Simulation summary

- Rb3As2I9 [P-3m1]: r2SCAN+rVV10 formation energy per atom -0.9 eV per atom
- LaSiP3 [P1]: DFT-r2SCAN cell volume per atom 22 Å3/atom
- MgFe2O4 [R3m]: DFT-HSE06 E_g (HSE06) 2.58 eV
- Y4MgNi2Bi [I4/mcm]: DFT-r2SCAN formation energy per atom -0.5 eV per atom
- Li3InCl6 [C2]: r2SCAN+rVV10 net magnetic moment μ 0.0 μB per atom
- Mo2As3P [Cm]: DFT-r2SCAN net magnetic moment μ 0.0 μB per atom
- Al3PSe3 [Pm]: DFT-r2SCAN electronic dielectric permittivity ε_el (r2SCAN meta-GGA) 5.94
- Co2SiO4 [Fd-3m], double counting: following, kelvin: 600: PBEsol+DMFT at 600 K magnetic-ion contribution to the states at the poorer edge of the DMFT gap (0 if there is no gap or a wide band sets it) 93 %, mean persistent Co moment (DMFT) 2.9 Bohr magnetons
- BaPd3Sn2 [P6mm]: DFT-r2SCAN mass per unit volume 8.51 g/cc, energy of cohesion 4.13 eV per atom, DOS(E_F) 0.40 per eV per atom
- ReO3Br [Cm], compare: mixture: LDA against the same mixture LDA decomposition energy (compound minus competing-phase mixture) 215 meV per atom
- CsNbB2O6 [Pmn21]: DFT-PBE cell volume per atom 15 Å3/atom [observed: volume = 14.58 Å³/atom (diffraction)]
- UZrO5 [C2/c]: r2SCAN+rVV10 cell volume per atom 14 Å3/atom
- VPd2 [Immm]: DFT-r2SCAN net magnetic moment μ 0.0 μB per atom
- Cs2PdBr5 [I4mm]: HSEsol net magnetic moment μ 0.0 μB per atom
- Cu3SCl [Pm-3m]: DFT-r2SCAN net magnetic moment μ 0.0 μB per atom
- NaBF4 [F-43m]: DFT-PBE mass per unit volume 1.24 g/cc, energy of cohesion 4.92 eV per atom [observed: NaBF4 (orthorhombic, Cmcm): density = 2.47 g/cm³]